Computed values

We ran HSE06 on MgTe (P6_3/mmc, no. 194) and found that its theoretical smallest direct gap is 2.18 eV. As measured, MgTe (F-43m) has a band gap of 3.5 eV (quoted in the Experimental column of Table 1).
When InAlN2 (Pna2_1, no. 33) is calculated with HSE06, the theoretical smallest direct gap is 2.78 eV and the theoretical Eg (with SOC) is 2.77 eV. Experiment gives Al0.5In0.5N (alloy, wurtzite, P63mc) an optical gap of 2.56 eV (film, sputtered on sapphire, degenerate n-type 10^20-10^21 cm-3, Burstein-Moss shifted).